DFT results

| Formula | Space group | Case | measured | Functional | Remark | top zone-centre optical mode [cm⁻¹] |
|---|---|---|---|---|---|---|
| tetragonal GaLa₆Mg | P4/mmm | - | - | PET-OMAD-S (machine-learned potential) | without LO-TO splitting | 181 |
| wurtzite BAs | P63mc | +2.4% biaxial strain in the (0001) plane, other dimensions held | unstrained BAs (zinc blende, F-43m): highest zone-centre phonon = 698 cm⁻¹ (single crystal, 294 K, Raman spectroscopy) | PBEsol | without LO-TO splitting | 681 |